zinc-blende ZnS (space group #216) was studied in DFT-PBE, where its calculated direct band gap equals 2.009 eV. In the lab, it shows a band gap of 3.7 eV (295 K, optical transmission).
Within DFT (LDA), Sn5S3Se7 (space group Cm) is found to have a calculated direct band gap of 0.511 eV.
Within r2SCAN0, CoVSi (space group #216) (-2% (001) biaxial strain) (remark: doubtful: the run may have ended in a false, metastable or unconverged electronic or spin state) is found to have a calculated direct band gap of 2.598 eV.
A sheet of SnPtSe4 was studied in rVV10, where its calculated direct band gap equals 1.246 eV.
TiHfPbCaO<sub>6</sub> (space group #6) (P = 12 GPa) was studied in DFT (LDA) (remark: doubtful: the cells may differ in a second way, such as a distortion that only some of them made, so their differences needn't come from the stated change), where its calculated direct band gap equals 2.486 eV.
kalsilite (AlKSiO<sub>4</sub>) (space group #173) was studied in MS2, where its calculated direct band gap equals 4.906 eV.
SnCdF<sub>6</sub> (space group #148) (biaxially strained by +4.5% in the (0001) plane, cell otherwise fixed) was studied in PBE0, where its calculated direct band gap equals 6.579 eV.
Within DFT-PBEsol, cubic potassium bismuthide (space group #225) (uniaxial strain ∥ [110]: +2%, transverse dimensions constant) is found to have a calculated direct band gap of 0.176 eV.